Calculated properties

At the DFT (r2SCAN) level, KNaY2F8 (Pmmm) shows a ΔHf of -3.98 eV atom⁻¹.
According to DFT (r2SCAN), hollandite TiO₂ (I4/m) has a convex hull distance ΔE_hull of 65 meV per atom, an atomisation energy per atom of 6.72 eV atom⁻¹ and a volumetric mass density of 3.45 g/cc. In the lab, it shows a density of 3.46 g/cm³ (hollandite TiO2(H)). In the lab, TiO2 (rutile, P42/mnm) shows a cohesive energy of 6.5805 eV per atom (0 K).
At the DFT (r2SCAN) level, SrLa3Ag4 (P4/mmm) shows a cell volume per atom of 28.1 Å3/atom.
At the r2SCAN+rVV10 level, Cs2AuH (Cmcm) shows a minimum Au–Au interatomic distance of 2.91 Å and a Cs–H nearest-neighbor distance of 3.05 Å.
At the DFT (r2SCAN) level, triclinic HgRh(SO₄)₂ (P1̄) shows a theoretical bandgap energy of 0.65 eV.
At the DFT (r2SCAN) level, orthorhombic MgRuP (Pnma) shows an elastic constant C11 of 270 GPa, an elastic constant C12 of 85.7 GPa, an elastic constant C13 of 83.9 GPa, an elastic constant C22 of 263 GPa, an elastic constant C23 of 140 GPa and an elastic constant C33 of 276 GPa.
At the r2SCAN+U level, monoclinic Li₄Ni₃Sb(PO₄)₄ (Pm) shows a convex hull distance ΔE_hull of 113 meV per atom, a volumetric mass density of 3.90 g/cc and a formation enthalpy with spin-orbit coupling of -2.140 eV atom⁻¹.
According to DFT (r2SCAN), tetragonal TiNbAl₂ (I4̄m2) has a 450 nm reflectance of 54 %, a 550 nm reflectance of 52 %, a 633 nm reflectance of 52 % and a 650 nm reflectance of 52 %.
At the DFT (r2SCAN) level, Sc3InS (Pm-3m) shows an unscreened plasma energy of the conduction electrons of 2.87 eV, a lowest plasmon frequency of 8.35 eV, a plasmonic figure of merit −ε′/ε″ at 633 nm of 0.02, a solar absorptance αs (opaque) of 48 %, a visible light transmittance of a 10 nm film of 21 % and an average interband contribution to Im(ε) in the 800–2500 nm range of 16.
At the DFT (r2SCAN) level, Hf3ZrCo (Cmmm) shows a ρλ along the worst axis of 27.5 ×10⁻¹⁶ Ω m².
At the r2SCAN+rVV10 level, monoclinic C₁₂H₁₂CdCl₂N₂ (C2/c) shows a carbon 2p occupation number per atom of 2.8, a centre of gravity of the occupied C 2p states with respect to the top of the valence band of -4.70 eV, a chlorine 3p occupation number per atom of 5.7 and a centre of gravity of the occupied Cl 3p states with respect to the top of the valence band of -1.14 eV.
According to r2SCAN+U, monoclinic AgCuFeF₆ (C2/c) has a Cu–F nearest-neighbor distance of 1.90 Å, a Fe–F nearest-neighbor distance of 1.92 Å and an Ag–F nearest-neighbor distance of 2.42 Å.
According to DFT (r2SCAN), cubic YbHg (Pm3̄m) has an elastic constant C11 of 76.5 GPa, an elastic constant C12 of 42.0 GPa and an elastic constant C44 of 35.6 GPa.
At the DFT (r2SCAN) level, tetragonal Nb₄Rh₅Zn (P4/mmm) shows a cell volume per atom of 15.2 Å3/atom.
At the DFT (r2SCAN) level, trigonal Ti₃NbGa₂ (P3̄m1) shows a shear modulus G of 76.1 GPa, a Young's modulus of 193 GPa, a Poisson's ratio ν of 0.27, a volumetric mass density of 6.46 g/cc, a B of 137 GPa and an elastic anisotropy index Aᵁ of 0.04.
According to hybrid DFT (HSE06), CaFeGe2O6 (C2/c) has a max abs(m) in Fe atomic spheres of 3.48 μB. Measurements on it find an ordered moment of 4.4 μB (for Fe, 4 K, neutron powder diffraction).